Calculated properties

Mo5Ru3Ni2 (space group Cm), at 10 GPa by PBEsol => volume 13.3 Å³ per atom
ZrTaReMoS8 (space group Pmm2) by r2SCAN => density of states within about 0.4 eV of the Fermi level 0.342 states/eV per atom
RbCr5S8 (space group C2/m) by HSE06 => largest spin moment on one atom 3.087 μB
wurtzite-stannite Cu2HgGeS4 (space group Pmn21), at 8 GPa by HSE06 => calculated band gap 1.58 eV [lab value: Cu2HgGeS4 (high-temperature orthorhombic, Pmn21) at ambient pressure: band gap 1.6 eV]
Sr3Rh7Cu2 (space group R-3m), at 5 GPa by PET-OMat-S (machine-learned potential) => volume 17.5 Å³ per atom
Ba2TiO2S2 (space group P21/m) by r2SCAN => mean electron effective mass 1.97 electron masses
Zr2TeSe (space group P-6m2) by LDA => density of states within about 0.2 eV of the Fermi level 0.398 states/eV per atom, mean Fermi velocity 3.349 10⁵ m/s
VGe2 (space group P6_222), biaxially strained by -2% in the (0001) plane by r2SCAN => lattice constant a 4.681 Å, lattice constant c 6.613 Å, density 7.788 g/cm³, mean distance to the nearest neighbour 2.583 Å, shortest distance from Ge to its first shell of neighbours 2.581 Å, longest distance from Ge to its first shell of neighbours 2.711 Å [lab value: VGe2 (C40 (CrSi2 type), P6222): a = 4.806, c = 6.634 Å (metastable, synthesized at high pressure, X-ray powder diffraction)]
Mg5Ag6Al (space group Immm) by PBEsol => volume 17.3 Å³ per atom
Y8CoAg2 (space group C2/m), uniaxial strain ε = +1.5% along [001] by r2SCAN => density of states within about 0.4 eV of the Fermi level 0.868 states/eV per atom, energy relative to the unstrained cell 1.031 meV/atom, uniaxial stress, positive in tension 0.844 GPa
Ta3V2Ni (space group Cmmm) by r2SCAN => density of states within about 0.2 eV of the Fermi level 1.090 states/eV per atom
HfGeO4 (space group P21/c) by LDA (remark: doubtful: it includes the strain energy of another functional's geometry) => formation energy -2.86 eV per atom
TiCoPtAl (space group F-43m), uniaxial strain ε = +2.4% along [001] by PBEsol => orbital moment of the most magnetic element 0.019 μB, energy relative to the unstrained cell -1.670 meV/atom, uniaxial stress, positive in tension -1.808 GPa
Ti2Si (space group I4/mcm), constrained to the V2Si lattice by PBEsol => calculated band gap 0.00 eV
Rh5TlAl4 (space group P4/mmm), +2.4% shear strain between [100] and [001] by PET-OMAD-S (machine-learned potential) => energy relative to the unstrained cell 1.570 meV/atom, shear stress 1.500 GPa
Sr2MnWO6 (space group P2_1/c), +2.4% biaxial strain in (100), no Poisson relaxation by HSE06 (remark: not the ground state) => largest spin moment on one atom 4.463 μB, energy relative to the unstrained cell 13.81 meV/atom, mean in-plane stress, positive in tension 6.750 GPa [lab value: unstrained Sr2MnWO6 (P21/c): ordered moment 4.54 μB (for Mn, 2.4 K, neutron powder diffraction)]
L10 NiFe (space group P4/mmm), uniaxial strain ε = +1.5% along [100] by r2SCAN (remark: not the ground state) => net magnetic moment 0.07 μB per atom [lab value: unstrained Fe0.5Ni0.5 (alloy, Fm-3m): saturation moment per atom 1.65 μB (magnetisation)]
Sn2GeSe3 (space group C2/m), Immm order by LDA => calculated band gap 0.00 eV
KLaSiSe2S2 (space group P2_1) by MACE-MPA-0 (machine-learned potential) => lowest optical phonon at the zone centre (negative if imaginary) 52.95 cm⁻¹
GaBAs2 (space group P-4m2) by PBEsol+D3(BJ) => elastic Debye temperature 444.2 K
Cu4Al5 (space group P-1) by MACE-MPA-0 (machine-learned potential) => lowest optical phonon at the zone centre (negative if imaginary) 81.90 cm⁻¹
ordered Li4Sn0.5Ge0.5O4 (space group Amm2) by r2SCAN => calculated smallest direct gap 3.938 eV
InRhF6 (space group R-3) by HSE06 => mean electron effective mass 1.33 electron masses
Ta3TiC2Pb2 (space group P3m1) by PET-OMat-S (machine-learned potential) => elastic constant C44 54.41 GPa, Poisson's ratio (Hill average) 0.312, longitudinal speed of sound in a polycrystal 3.975 km/s, transverse speed of sound in a polycrystal 2.078 km/s, elastic Debye temperature 272.4 K
In2S3 (space group R-3c) by LMBJ => calculated band gap 1.79 eV [lab value: In2S3 (I41/amd): band gap 2.12 eV (powder, optical characterisation)]
YAgO3 (space group R-3c) by PBEsol => density of states within about 0.2 eV of the Fermi level 0.197 states/eV per atom
Pb2CdSnS4 (space group R3m) by PET-MAD-S 1.6 (machine-learned potential) => volume 24.5 Å³ per atom
C7H9NO6S (space group P-1), 1.5 GPa by rVV10 => lowest optical phonon at the zone centre (negative if imaginary) 52.56 cm⁻¹
CB4Cl6O (space group R3m), 4 GPa by PET-MAD-S 1.6+D3(BJ) (machine-learned potential) => volume 17.6 Å³ per atom [lab value: CB4Cl6O (R3m) at ambient pressure: volume 22.69 Å³/atom (292 K, diffraction)]
chalcopyrite CuAlSe2 (space group I-42d), -1.5% biaxial strain in the (100) plane by MS-B86bl => mean electron effective mass 0.14 electron masses
C17H22B10 (space group P-1), at 1.5 GPa by HSE06+D3(BJ) => mean electron effective mass 3.33 electron masses
Sn3PdNi12 (space group P4/mmm) by PBEsol => volume 12.2 Å³ per atom